crystal & symmetry & system & functional & remark & volume [Å³/atom] & experiment \\
\hline
MoW6 & C2/m & at 3 GPa & DFT (r2SCAN) & - & 16 & - \\
Ga2Li2S3Te & #5 & - & PBEsol+D3(BJ) & - & 21 & - \\
CaSbSr & #139 & - & DFT (r2SCAN) & - & 35 & - \\
B2Ni2Y & #70 & - & DFT (PBEsol) & - & 12 & - \\
Zr4N2O5 & I4cm & - & r²SCAN+D3(BJ)-ATM & - & 12 & - \\
CuHfNS & #166 & - & PET-OMat-S (machine-learned potential) & - & 14 & - \\
Co4NiPt4 & #139 & - & EAM (force field) & - & 13 & - \\
C5H4N2O3S2 & #2 & at 2 GPa & MACE-MPA-0+D3(BJ) (machine-learned potential) & doubtful: it relaxed to a cell whose proportions differ from the given one's by over 8% & 11 & C5H4N2O3S2 (P-1) at ambient pressure: volume = 11.38 Å³/atom (293 K, diffraction) \\
CaB4O7 & Cmcm & - & SevenNet-0 (machine-learned potential) & - & 8 & - \\
Sb2O2Te & I4/mmm & - & HSE12 & - & 18 & - \\
CdMg2Te4Zn & #121 & +1% biaxial strain in the (001) plane & DFT (PBEsol) & - & 32 & - \\
CrMo4Si3 & #140 & - & DFT (r2SCAN) & - & 14 & - \\
O6Pb2ScV & #123 & - & PET-OMat-S (machine-learned potential) & - & 13 & - \\
MgPb3S4 & #65 & - & DFT (r2SCAN) & - & 24 & - \\
C3In2N6 & #12 & - & DFT (r2SCAN) & - & 12 & - \\
BaRh3Zn2 & P6/mmm & -1.2% biaxial strain in the (0001) plane & DFT (PBEsol) & - & 18 & - \\